Simulation summary

cubic perovskite GeTiO<sub>3</sub> by DFT (PBE) → calculated E<sub>gap</sub> 1.96 eV
yttrium hafnium niobium oxide Y₂HfNbO₇ [Cm] by HSEsol → calculated E<sub>gap</sub> 0.00 eV
ordered Mo<sub>0.5</sub>W<sub>0.5</sub>Se<sub>2</sub> [#164] by HSE06@PBE → calculated E<sub>gap</sub> 1.19 eV; vs observed: Mo0.5W0.5Se2 (monolayer, P63/mmc): optical gap 1.63 eV (monolayer, 12 K, photoluminescence)
K5LiSe3 [P-62m], at 3 GPa by PBE+D3(BJ) → calculated E<sub>gap</sub> 1.48 eV
Ce<sub>3</sub>Al [#194] by DFT (PBEsol) → calculated E<sub>gap</sub> 0.00 eV; vs observed: band gap 0 eV (α, Ni3Sn type, a metal, no gap)
MoSSe [#186] by DFT-LDA → calculated E<sub>gap</sub> 0.62 eV; vs observed: MoSSe (Janus 1H monolayer, P3m1): optical gap 1.75 eV (monolayer, 77 K, photoluminescence)
WGeC<sub>2</sub> [#156], on the lattice of WSiC2 by DFT (PBEsol) → calculated E<sub>gap</sub> 0.00 eV
ordered Hf<sub>0.5</sub>Zr<sub>0.5</sub>Se<sub>2</sub> [#115] by PW91 → calculated E<sub>gap</sub> 0.30 eV
In<sub>2</sub>BAlN<sub>4</sub> [#82] by hybrid DFT (HSE06) → calculated E<sub>gap</sub> 2.56 eV
orthorhombic perovskite cesium lead chloride, on the lattice of CsPbBr3 by PBE0@PBE → calculated E<sub>gap</sub> 4.92 eV
In<sub>4</sub>Al<sub>2</sub>P<sub>3</sub>As<sub>3</sub> [#25], -1% biaxial strain in the (001) plane by r2SCAN+D3(BJ) → calculated E<sub>gap</sub> 1.20 eV
Zn<sub>4</sub>SSe<sub>2</sub>Te [#5] by HSE06@PBE → calculated E<sub>gap</sub> 2.08 eV
scandium aluminate [#160], -1% uniaxial strain along [11-20] by GLLB-SC → calculated E<sub>gap</sub> 7.23 eV
Ta<sub>2</sub>Ru<sub>2</sub>CN<sub>3</sub> [#12] by AM05 → calculated E<sub>gap</sub> 0.00 eV
berlinite-type gallium phosphate, -1% biaxial strain in the (0001) plane by HSE06@PBE → calculated E<sub>gap</sub> 6.35 eV; vs observed: unstrained GaPO4 (P3121): band gap 7.1 eV
ferroelectric lithium niobate [#161], -1.2% biaxial strain in the (11-20) plane by DFT (r2SCAN) → calculated E<sub>gap</sub> 3.87 eV; vs observed: unstrained LiNbO3 (R3c): band gap 4.0 eV (approximate value)